First-principles data

* InGaAsSb [R3m, No. 160], (0001)-plane biaxial strain: +1.5%: PET-OMAD-S (machine-learned potential) volume 29.2 Å³/atom
* Au₃Cd [Pm-3m, No. 221], at a pressure of 3 GPa: vdW-DF-C09 volume 17.5 Å³/atom; vs expt.: Au3Cd (P4/mmm) at ambient pressure: volume = 17.46 Å³/atom (diffraction)
* MoPAs [Cm], +2.4% uniaxial strain along [100]: r2SCAN volume 16.0 Å³/atom
* SiGe [P3m1]: PBE volume 21.9 Å³/atom
* Pt₃NiGe₂Si₂ [Pm, No. 6], (001)-plane biaxial strain: -2.4%: PBE volume 15.0 Å³/atom
* wurtzite lithium fluoride [P6₃mc, No. 186]: PET-MAD-S 1.6 (machine-learned potential) volume 9.9 Å³/atom; vs expt.: LiF (Fm-3m): volume = 8.17 Å³/atom (diffraction)
* Pt₂AgCu₃ [Pm, No. 6]: MACE-MPA-0 (machine-learned potential) volume 14.3 Å³/atom
* Cu3Al [P4/mmm]: PBEsol volume 12.0 Å³/atom
* Heusler Cu₂CoSn, at a pressure of 8 GPa: PBEsol volume 12.6 Å³/atom
* TiMo₂CrB₄ [Amm2, No. 38], (100)-plane biaxial strain: +1%: PET-OMat-S (machine-learned potential) volume 10.0 Å³/atom
* Ga₂AlN₃ [P3m1, No. 156], (11-20)-plane biaxial strain: +2%: PET-OMAD-S (machine-learned potential) volume 11.4 Å³/atom
* Li2ZnOSe [P4/mmm], +2.4% uniaxial strain along [100]: MACE-MPA-0 (machine-learned potential) volume 13.4 Å³/atom